First-principles data

[WC] rutile germanium(IV) oxide: calculated smallest direct gap = 1.399 eV; vs measured: band gap 4.68 eV (rutile)
[HSE06@PBE] Cd2Zn2Se3Te (Pmm2), +1.2% shear strain between [001] and [010]: calculated smallest direct gap = 1.139 eV
[HSE06] zinc-blende cadmium(II) telluride (F4̄3m): calculated smallest direct gap = 1.176 eV; vs measured: band gap 1.5 eV (bulk)
[HSE06@PBE] Si₃Ge₂Sn (Imm2), -0.5% biaxial strain in the (001) plane: calculated smallest direct gap = 0.806 eV
[PBE] ZrTiO4 (Pmma), -3% biaxial strain in the (001) plane: calculated smallest direct gap = 2.464 eV; vs measured: unstrained ZrTiO4 (alloy, Pbcn): band gap 3.65 eV (diffuse reflectance at room temperature)
[PBE] AlGa7PAs7 (Cm): calculated smallest direct gap = 0.439 eV
[PBE+D3(BJ)] delta-zinc(II) chloride: calculated smallest direct gap = 3.989 eV
[HSE06] MgAgAs-type PtTiGe: calculated smallest direct gap = 2.608 eV
[B3LYP] Mg₂TeS (Cm): calculated smallest direct gap = 3.914 eV
[PBEsol] GeSi₅ (C2/m): calculated smallest direct gap = 0.390 eV
[HSE06@PBE] ditantalum pentoxide (Pmmn): calculated smallest direct gap = 4.546 eV; vs measured: Ta2O5 (Amm2): band gap 4.0 eV (powder, diffuse reflectance)
[B3PW91] rock-salt potassium bromide: calculated smallest direct gap = 6.188 eV; vs measured: band gap 7.4 eV
[revPBE+D3] AlGaN₂ (R3̄m), +2% biaxial strain in the (0001) plane: calculated smallest direct gap = 2.432 eV
[GW (G₀W₀@PBE)] InAl2P3 (P3m1): calculated smallest direct gap = 2.674 eV
[PBEsol] anatase-type tin(IV) oxide (remark: doubtful: the pseudopotential, basis or grid may have caused an error): calculated smallest direct gap = 1.160 eV; vs measured: SnO2 (P42/mnm): band gap 3.6 eV (300 K, optical)
[HSE06@PBE] MgZn2O3 (Cm), +2.4% biaxial strain in the (100) plane, other dimensions held: calculated smallest direct gap = 3.175 eV; vs measured: MgZn2O3 (alloy, P63mc): band gap 3.99 eV (film, optical transmission)
[HSE06@PBE] AlGaMgO₄ (Imma), +1.5% biaxial strain in the (001) plane: calculated smallest direct gap = 5.518 eV
[HSE06+D3(BJ)-ATM] SrAl2ZrO6 (P4/mmm): calculated smallest direct gap = 3.772 eV
[r²SCAN+D3(BJ)] indium(II) telluride (P6₃/mmc), on the lattice of InSe: calculated smallest direct gap = 1.654 eV; vs measured: unstrained InTe (tetragonal TlSe-type, I4/mcm): band gap 0.4 eV (77 K, scanning tunnelling spectroscopy)
[PBE] Al₃P₂As (P3m1), +1% uniaxial strain along [0001], other dimensions held: calculated smallest direct gap = 2.265 eV
[GFN1-xTB (tight binding)] Mo4S6SeTe (Pm) (remark: doubtful: it relaxed to a cell whose proportions differ from the given one's by over 8%): calculated smallest direct gap = 0.926 eV
[LDA] In₃AlSc₂N₆ (C2/m), +3.38% shear strain between [100] and [010]: calculated smallest direct gap = 2.495 eV
[HSE06@PBE] rutile-type ZrO2 (P42/mnm), -2.25% biaxial strain in the (001) plane, other dimensions held: calculated smallest direct gap = 5.728 eV; vs measured: unstrained ZrO2 (monoclinic, P21/c): smallest direct gap 5.3 eV (electron energy loss spectroscopy)
[PBEsol] chalcopyrite lithium aluminum ditelluride: calculated smallest direct gap = 2.240 eV